{"compound": "hexagonal SrNi2Ga3", "space_group": "P6/mmm", "method": "WC", "average DOS within approximately ±0.2 eV of the Fermi level [states/eV per atom]": 0.708}
{"compound": "monoclinic LiTa3O8", "space_group": "Cm", "method": "DFT-PBEsol", "volume [Å³ per atom]": 13.3, "observed": "LiTa3O8 (C2/c): volume 11.41 Å³/atom (diffraction)"}
{"compound": "TaNbPt2S6Se2", "space_group": "Cm", "system": "-4.5% biaxial strain in the (001) plane, other dimensions held", "method": "r²SCAN+D3(BJ)", "lowest optical phonon frequency at Γ (imaginary shown as negative) [1/cm]": 73.73}
{"compound": "trigonal Pb2Be4S3Se3", "space_group": "P3m1", "system": "on the lattice of Hg2Be4S3Se3", "method": "DFT (LDA)", "remark": "doubtful: the gap is so narrow that the bands may be crossed or inverted", "calculated minimum direct energy gap [eV]": 0.306}
{"compound": "tetragonal MoMnAl", "space_group": "I4mm", "method": "WC", "average DOS within approximately ±0.2 eV of the Fermi level [states/eV per atom]": 0.468, "mean magnitude of the group velocity on the Fermi surface [10⁵ m/s]": 3.415}
{"compound": "tetragonal MgHgTe2", "space_group": "P-4m2", "system": "+1% biaxial strain in the (001) plane", "method": "PET-OMat-S+D3(BJ) (machine-learned potential)", "lowest optical phonon frequency at Γ (imaginary shown as negative) [1/cm]": 27.49}
{"compound": "AlB2-type manganese diboride", "method": "DFT (r2SCAN)", "volume [Å³ per atom]": 7.9, "observed": "volume 7.93 Å³/atom (diffraction)"}
{"compound": "cubic TaNiCu4", "space_group": "F-43m", "method": "r²SCAN+rVV10", "formation energy [eV/atom]": 0.04}
{"compound": "Ba2CdF6", "space_group": "Immm", "method": "hybrid DFT (HSE06)", "calculated minimum direct energy gap [eV]": 6.869}
{"compound": "cubic Mg6PbO8", "space_group": "Fm-3m", "method": "DFT (r2SCAN)", "calculated density [g/cm^3]": 4.997, "mean nearest-neighbour (NN) spacing [angstrom]": 2.142, "cell parameter a [angstrom]": 8.615, "average Pb-site bond length (6 nearest neighbors) [angstrom]": 2.128}
{"compound": "LaIr2B2C", "space_group": "I4/mmm", "method": "MACE-MPA-0 (machine-learned potential)", "volume [Å³ per atom]": 13.2}
{"compound": "CaMgAsCl", "space_group": "R-3m", "system": "at 3 GPa", "method": "DFT (LDA)", "remark": "without LO-TO splitting", "ω_max(Γ) [1/cm]": 311}
{"compound": "Sc4Pb3Ge", "space_group": "Cm", "method": "PET-OMAD-S (machine-learned potential)", "volume [Å³ per atom]": 23.0}
{"compound": "D019 WCo3", "system": "-1% biaxial strain in the (0001) plane", "method": "hybrid DFT (HSE06)", "remark": "doubtful; without LO-TO splitting", "ω_max(Γ) [1/cm]": 340}
{"compound": "HfTa2Cu", "space_group": "P4/mmm", "method": "PET-OMat-S (machine-learned potential)", "max. Γ phonon freq. (computed cell) [1/cm]": 180.7}
{"compound": "orthorhombic WGa3", "space_group": "Pmm2", "method": "DFT (r2SCAN)", "formation energy [eV/atom]": 0.15}
{"compound": "Cs4TlI4Cl", "space_group": "I4", "system": "-0.8% uniaxial strain along [100]", "method": "PET-OMAD-S (machine-learned potential)", "lowest optical phonon frequency at Γ (imaginary shown as negative) [1/cm]": 19.34}
{"compound": "Pt2Mo-type VNi2", "space_group": "Immm", "method": "vdW-DF-cx", "average DOS within approximately ±0.2 eV of the Fermi level [states/eV per atom]": 0.852, "mean magnitude of the group velocity on the Fermi surface [10⁵ m/s]": 3.490}
{"compound": "L12 Fe3Pt", "space_group": "Pm-3m", "system": "+2.4% biaxial strain in the (110) plane, other dimensions held", "method": "TM", "net magnetic moment μ [μB per atom]": 2.20, "observed": "unstrained Fe3Pt (Cu3Au (L1_2) type, ordered, Pm-3m): saturation moment per atom 2.2 μB (extrapolated to 0 K, magnetization)"}
{"compound": "monoclinic CsLiMgO2", "space_group": "C2/m", "method": "evGW@r²SCAN", "calculated minimum direct energy gap [eV]": 6.315}
{"compound": "monoclinic Sn3Si5GeC3", "space_group": "Cm", "system": "-1.5% biaxial strain in the (001) plane", "method": "vdW-DF2", "volume [Å³ per atom]": 19.3}
{"compound": "cubic KLaSi2O6", "space_group": "Fm-3m", "method": "MACE-MPA-0 (machine-learned potential)", "bulk modulus K [GPa]": 216}
{"compound": "tetragonal K2CdGeS4", "space_group": "I-4", "method": "r²SCAN+SOC", "CBM effective mass [m0]": 0.38}
{"compound": "hexagonal ZrWSi", "space_group": "P-62m", "method": "r²SCAN+D3(BJ)-ATM+SOC", "average DOS within approximately ±0.2 eV of the Fermi level [states/eV per atom]": 0.855}